Computed values

r2SCAN+rVV10 run on fcc Ag finished: elastic constant C33 = 136 GPa, elastic constant C44 = 50.0 GPa, elastic constant C66 = 50.0 GPa [lab value: C44 46.1 GPa (fcc, 298 K)]
BEEF-vdW run on beta-BeI2 finished: formation energy = -0.6 eV per atom [lab value: BeI2 (phase not stated): formation enthalpy -192.5 kJ/mol (298.15 K)]
LDA run on BaLa2In2S7 [#55] finished: lattice constant a = 11.367 Å, lattice constant b = 12.129 Å, lattice constant c = 4.014 Å
r2SCANh run on orthorhombic ZnSiN2 [Pna21], on the r2SCAN structure finished: computed least direct gap = 4.98 eV
AM05 run on chalcocyanite (CuSO4) finished: volume = 12 Å³ per atom [lab value: volume 11.30 Å³/atom (diffraction)]
revPBE run on Nb2C [#62] finished: formation energy = -0.5 eV per atom [lab value: Nb2C (phase not stated): formation enthalpy -190 kJ/mol (298 K)]
PBE+D3 run on La5Ge3 [#193] finished: volume = 29 Å³ per atom
HSE06 run on Zn2MoO4(SeO3) [#4] finished: lattice constant a = 5.144 Å, lattice constant b = 8.519 Å, lattice constant c = 7.332 Å, cell angle β = 99.19 degrees
MS2 run on Ag2MoI4O14 [#15] finished: formation energy = -0.6 eV per atom
rVV10 run on YbAgGe [#189] finished: bulk modulus = 67 GPa
PET-OMat (a learned potential that was trained on PBE), at its own relaxed structure and not DFT's run on HgSO4 [#31] finished: formation energy = -1.0 eV per atom [lab value: formation enthalpy -707.5 kJ/mol (298 K)]
r2SCAN run on EuIn2As2 [P63/mmc] finished: volume = 28 Å³ per atom [lab value: volume 27.42 Å³/atom (90 K, diffraction)]